First-principles data

- rock-salt sodium bromide: optB86b-vdW (remark: without LO-TO splitting) highest Γ-point phonon frequency 142 1/cm; vs expt.: NaBr (Fm-3m): highest zone-centre phonon 135 cm⁻¹ (film, far-infrared transmission)
- tetragonal Na3SbS4 in P-421c: BEEF-vdW (remark: without LO-TO splitting) highest Γ-point phonon frequency 373 1/cm
- indium antimonide (InSb): HSE06 (remark: without LO-TO splitting) highest Γ-point phonon frequency 177 1/cm; vs expt.: highest zone-centre phonon 179.6 cm⁻¹ (zincblende, 300 K, polarized micro-Raman)
- perovskite rubidium cobalt fluoride: PBE+D3 (remark: without LO-TO splitting) highest Γ-point phonon frequency 350 1/cm; vs expt.: highest zone-centre phonon 372.6 cm⁻¹ (infrared reflectivity fit)
- Nb2CAs MAX phase in P63/mmc: revTPSS (remark: without LO-TO splitting) highest Γ-point phonon frequency 629 1/cm
- 1T-ZrS2 in P-3m1: r2SCAN+rVV10 (remark: without LO-TO splitting) highest Γ-point phonon frequency 328 1/cm; vs expt.: highest zone-centre phonon 335 cm⁻¹ (Raman at room temperature)
- rock-salt SrSe in Fm-3m: HSE06 (remark: without LO-TO splitting) highest Γ-point phonon frequency 132 1/cm; vs expt.: zone-centre TO phonon 141 cm⁻¹
- CrBr3 in R-3: r2SCAN+D4 (remark: without LO-TO splitting) highest Γ-point phonon frequency 304 1/cm; vs expt.: highest zone-centre phonon 278 cm⁻¹ (rhombohedral BiI3 type, single crystal, Raman spectroscopy)